orthorhombic Ti2SnO4 in Pmma by r²SCAN+U+rVV10 -> volume 13.2 Å³ per atom
rhombohedral GeSe in R3m by optB86b-vdW -> volume 23.0 Å³ per atom [experiment: GeSe (Pnma): volume 22.91 Å³/atom (diffraction)]
MnInGaAlO6 in P3m1 by HSE06 hybrid DFT -> volume 10.5 Å³ per atom
monoclinic Ag3CuF6 in P21/c by r2SCAN meta-GGA -> volume 13.4 Å³ per atom
tetragonal SrMg3In in P4/nmm by r2SCAN meta-GGA -> volume 27.7 Å³ per atom
tetragonal Zn3RuO4 in I4/mmm by r2SCAN meta-GGA -> volume 9.9 Å³ per atom
CaZnUO5 in Pca21 by r2SCAN meta-GGA -> volume 13.5 Å³ per atom
monoclinic FrDy2AlO5 in P21/c by r²SCAN+rVV10 -> volume 17.2 Å³ per atom
VMn in Pm-3m by r2SCAN meta-GGA -> volume 13.2 Å³ per atom [experiment: volume 12.19 Å³/atom (diffraction)]
orthorhombic CoMnO3(OH) in Pmn21 by r2SCAN meta-GGA -> volume 7.8 Å³ per atom
orthorhombic BeAlBO4 in Pnma by r2SCAN meta-GGA -> volume 7.3 Å³ per atom
MgPtF5 in P1 by r2SCAN meta-GGA -> volume 15.2 Å³ per atom
monoclinic FeMoO4 in P2/c by r²SCAN+U -> volume 11.2 Å³ per atom
MoGeBi in C2/m, no spin by r²SCAN+rVV10 -> volume 21.2 Å³ per atom
tetragonal MnF4 in I41md by r²SCAN+U -> volume 11.4 Å³ per atom
Ni4Si3 in Pmc21 by r2SCAN meta-GGA -> volume 11.4 Å³ per atom
tetragonal ThBe2C2 in I4/mcm by r2SCAN meta-GGA -> volume 12.2 Å³ per atom
rhombohedral Bi2IrVTe6 in R3 by r²SCAN+rVV10 -> volume 30.4 Å³ per atom
orthorhombic Sr3IrO5 in Pnnm by r2SCAN meta-GGA -> volume 14.6 Å³ per atom
trigonal Ag3Sn5Bi2 in P3m1 by r²SCAN+rVV10 -> volume 29.5 Å³ per atom
triclinic Ca5Fe2(CO3)8 in P1 by r2SCAN meta-GGA -> volume 11.7 Å³ per atom
orthorhombic SiB2O5 in Pbam by r2SCAN meta-GGA -> volume 7.6 Å³ per atom
cubic MnRhTe in F-43m by r2SCAN meta-GGA -> volume 19.3 Å³ per atom
triclinic IrP2O5 in P-1 by r2SCAN meta-GGA -> volume 13.2 Å³ per atom
monoclinic AuSn5Ge in Cm by r2SCAN meta-GGA -> volume 27.6 Å³ per atom
rhombohedral MgAl2S4 in R-3m by r²SCANh -> volume 21.0 Å³ per atom [experiment: MgAl2S4 (Pnma): volume 19.10 Å³/atom (diffraction)]
rhombohedral CdMn2UO6 in R3 by r²SCAN+U -> volume 13.1 Å³ per atom
orthorhombic Mn4Ni3Cu8Au in Amm2 by r2SCAN meta-GGA -> volume 12.3 Å³ per atom
triclinic Sn3Si3Bi in P1 by r2SCAN meta-GGA -> volume 29.4 Å³ per atom
orthorhombic ZrNb2O7 in Ima2 by r²SCAN+rVV10 -> volume 12.3 Å³ per atom
orthorhombic Mn2Fe3 in Cmme by r2SCAN meta-GGA -> volume 12.7 Å³ per atom
monoclinic Li2VMo3N6 in Cm by DFT (PBEsol) -> volume 9.0 Å³ per atom